First-principles data

YSc4N5(100) slab [C2/m], 9.4 Å slab
functional: rev-vdW-DF2
valence band maximum below the vacuum level: 4.06 eV

ordered Ga0.5Al0.5Sb0.75As0.25(11-20) slab [R3m], 4.3 Å slab
functional: DFT (PBE)
electron affinity: 3.71 eV

B2 CoTi(110) slab, 8.4 Å slab
functional: SevenNet-0 (machine-learned potential)
specific surface energy: 1.40 J m⁻²

Pb3SeTe2 [P-3m1]
functional: DFT-LDA
theoretical electronic band gap: 0.58 eV

FeCo4 [I4/mmm]
functional: SevenNet-0 (machine-learned potential)
volume: 10.8 Å^3/atom

MgGeN2 [R-3m], (11-20) surface, 8.9 Å film
functional: DFT (PBE)
valence band maximum below the vacuum level: 4.36 eV

ordered MoSe0.5S1.5 [Cm], atomically thin sheet, 2 monolayers
functional: PBE+D3(BJ)
remark: doubtful
electron affinity: 4.13 eV

AgCoAl [I4mm], neutral Co vacancy (VCo), periodic cell with 27 atoms
functional: r2SCAN meta-GGA
density of states within about 0.4 eV of the Fermi energy: 0.549 states/eV per atom

AlVC2 [P3m1], neutral C vacancy (next to 1 Al and 3 V), 32-atom cell, from the pure elements
functional: PET-MAD-S 1.6 (machine-learned potential)
defect formation enthalpy ΔHf: 0.06 eV

rock-salt InP, neutral In vacancy (VIn), In-rich environment, 32 atoms per supercell
functional: PBE+D3(BJ)
remark: doubtful: it includes the strain energy of another functional's geometry
defect formation enthalpy ΔHf: 2.26 eV

ordered SnTe0.125S0.375Se0.5, atomically thin sheet
functional: PET-OMAD-S (machine-learned potential)
remark: doubtful: the cell and its end members may not have kept one structure
mixing enthalpy ΔH_mix with respect to Sn2SSe and Sn2TeSe in the same 2D structure: 0.178 meV per atom

Ti2CSn MAX phase [P63/mmc], (11-20) surface, 6.3 Å film
functional: r2SCAN meta-GGA
density of states within about 0.2 eV of the Fermi energy: 0.789 states/eV per atom

C15 MgZn2 [Fd-3m], neutral Zn vacancy (VZn), periodic cell with 24 atoms
functional: DFT (PBE)
average outward breathing displacement of the defect's nearest neighbours: -0.096 Å
maximum host-atom displacement: 0.100 Å

Cu2HfP2(0001) slab [P-3m1], 18.2 Å slab
functional: r2SCAN meta-GGA
work function Φ: 4.44 eV

LaIr2Si2 [I4/mmm], (100) surface, 6.2 Å film
functional: r2SCAN meta-GGA
density of states within about 0.2 eV of the Fermi energy: 0.570 states/eV per atom

Hf3S4(001) slab [C2/m], 5.6 Å slab
functional: DFT (PBE)
remark: doubtful: it includes the strain energy of another functional's geometry
specific surface energy: 0.41 J m⁻²

ordered W0.5Mo0.5Te2 [Cm], atomically thin sheet, 3 monolayers
functional: vdW-DF2
remark: doubtful
valence band maximum below the vacuum level: 5.00 eV

InAlN2 [R3m]
functional: DFT-LDA
remark: doubtful: it includes the strain energy of another functional's geometry
heat of formation: -0.80 eV per atom

HfS2, Sb on the S site (SbS) in a sheet, dopant: Sb, 12.5%
functional: HSE06 hybrid DFT
remark: doubtful
work function Φ: 5.47 eV

SrPd2As2 [P4/mmm]
functional: WC
density of states within about 0.4 eV of the Fermi energy: 0.421 states/eV per atom

Ti3Ge2Si4 [C222]
functional: SevenNet-l3i5 (machine-learned potential)
heat of formation: -0.53 eV per atom

GaN(10-10) slab, 5.5 Å slab
functional: revPBE+D3(BJ)
electron affinity: 3.36 eV
experiment: electron affinity 4.06 eV ((10-10) face, scanning tunnelling spectroscopy in vacuum)

SnGe3 [P3m1], P substituting for Sn (next to 1 Ge and 3 Sn), 16.7% P
functional: r2SCAN meta-GGA
density of states within about 0.4 eV of the Fermi energy: 0.168 states/eV per atom

AgGaAsBr(010) slab [Cc], 8.3 Å slab
functional: DFT (PBEsol)
mean nearest-neighbor separation: 2.467 Å
slab thickness d between the centres of the outermost atoms: 6.907 Å
smallest interatomic separation: 2.395 Å

cristobalite-type BPO4 [I-4], neutral B vacancy (VB), pure-element reservoirs, 48-atom supercell
functional: PBE+D3
remark: doubtful: it includes the strain energy of another functional's geometry
defect formation enthalpy ΔHf: 10.65 eV

GaAlN2 [P3m1], (11-20) surface, 4.7 Å film
functional: PET-OMat-S (machine-learned potential)
specific surface energy: 2.02 J m⁻²

L11 NiCu(10-10) slab, 6.4 Å slab
functional: r2SCAN meta-GGA
density of states within about 0.2 eV of the Fermi energy: 1.184 states/eV per atom

W2SeTe3 [Pm], neutral H interstitial, 24-atom cell
functional: r²SCAN+D3(BJ)
density of states within about 0.4 eV of the Fermi energy: 0.258 states/eV per atom

NaBS2 [P21/c], (110) surface, 8.5 Å film
functional: HSE06 hybrid DFT
electron affinity: 2.66 eV

GeSi2(001) slab [C2/c], d_slab = 9.7 Å, hydrogen termination
functional: DFT (PBE)
distance between the slab's top and bottom atomic planes, not counting H: 7.216 Å
closest contact distance among atoms other than hydrogen: 2.352 Å

hexagonal VSi2
functional: DFT (PBEsol)
density of states within about 0.2 eV of the Fermi energy: 0.584 states/eV per atom

ordered Mg0.5Zn0.5S0.5Se0.5 [P3m1], neutral Mg vacancy (VMg), pure-element reservoirs, 36-atom supercell
functional: MACE-MPA-0+D3(BJ) (machine-learned potential)
defect formation enthalpy ΔHf: 4.26 eV